Calculated properties

Calculations on wurtzite indium(III) antimonide (under 0.5 GPa) with MACE-MPA-0 (machine-learned potential) yield an elastic stiffness coefficient c44 of 16.62 GPa, a ν_VRH of 0.314, a longitudinal wave velocity of the polycrystalline aggregate of 3.447 km s⁻¹, an isotropic aggregate VS of 1.795 km s⁻¹ and a Debye temperature from elastic constants of 181.7 K. Experiment gives InSb (F-43m) at ambient pressure a Poisson's ratio of 0.298 (isotropic average of measured elastic constants), a longitudinal speed of sound of 3.4 km/s and a transverse speed of sound of 1.91 km/s (293 K). Experiment gives InSb (zincblende, F-43m) at ambient pressure a Debye temperature of 200 K (0 K).
Calculations on Cd3MnO4 (Pm-3m) with MACE-MPA-0 (machine-learned potential) yield a modulus of rigidity (Hill average) of 46.25 GPa, a VRH Young's modulus of 124.3 GPa, a maximum zone-centre phonon frequency ω_max of the modelled cell of 453.2 cm^-1, a ν_VRH of 0.343, a longitudinal wave velocity of the polycrystalline aggregate of 5.191 km s⁻¹ and an isotropic aggregate VS of 2.535 km s⁻¹.
With DFT (PBEsol), we obtain for AuCu3Ge4 (P2/m) a ⟨dNN⟩ (Ge site, 6-fold coordination) of 2.562 Å.
With PET-OMat-S (machine-learned potential), we obtain for Hg5Zn3SSe7 (R3m) a V/N of 27.5 A^3/atom.
With GFN1-xTB (tight binding), we obtain for NbSSe (P-6m2) a V/N of 16.6 A^3/atom.
Calculations on barium metagermanate (R32) with DFT (PBE) (remark: doubtful) yield a V/N of 14.6 A^3/atom.
Calculations on a sheet of ZrAsBr (-1.2% uniaxial strain in its plane, at right angles to a shortest lattice vector) with PBE0@PBE yield a computed E_gap of 2.87 eV.
With PET-OMat-S (machine-learned potential), we obtain for BaSr2Sn3O9 (P-3m1) a lowest Γ-point phonon frequency excluding acoustic modes (imaginary reported as negative) of -125.1 cm^-1.
Calculations on BaSrZrTiO6 (Pmmm) (ε_[010] = -0.8%, uniaxial) with DFT (PBE) yield an E_strain of 0.736 meV/atom and a uniaxial tensile stress (negative in compression) of -1.963 GPa.
Calculations on Sc3BSn (Pm-3m) with DFT (PBEsol) (remark: without LO-TO splitting) yield a highest optical phonon frequency at Γ of 494 cm^-1.
Calculations on Ba2ZrTiO6 (P4/mmm) (under 16 GPa) with RPBE yield a computed E_gap of 2.44 eV. When Ba2ZrTiO6 (alloy, Pm-3m) at ambient pressure is measured, the band gap is 3.3 eV (diffuse reflectance).
With DFT (PBEsol), we obtain for MnRuAs (P-62m) (under biaxial strain of +1.5% in the (0001) plane) a lattice constant a of 6.539 Å, a cell parameter along the c axis of 3.512 Å, a density ρ of 8.846 g/cm3, a mean NN distance of 2.506 Å, a d_min(Ru–first shell) of 2.437 Å and a maximum distance from Ru to its first-shell neighbors of 2.462 Å. Experimentally, unstrained MnRuAs (P-62m) has a = 6.518, c = 3.619 Å.
Calculations on NaMnPbO4 (Cmcm) with PBE+U yield a ΔHf of -1.62 eV per atom.
With DFT (PBEsol), we obtain for Zr6BSnSi (P-62m) a V/N of 19.2 A^3/atom.
With PET-OMAD-S+D3(BJ) (machine-learned potential), we obtain for alpha-cristobalite silicon dioxide (P4_12_12) a V/N of 13.5 A^3/atom. In experiments on it, the volume is 14.36 Å³/atom (301 K, diffraction).
With rigid-ion Morse (force field), we obtain for Ti3GeO8 (P3m1) (under biaxial strain of +1% in the (11-20) plane) a V/N of 22.8 A^3/atom.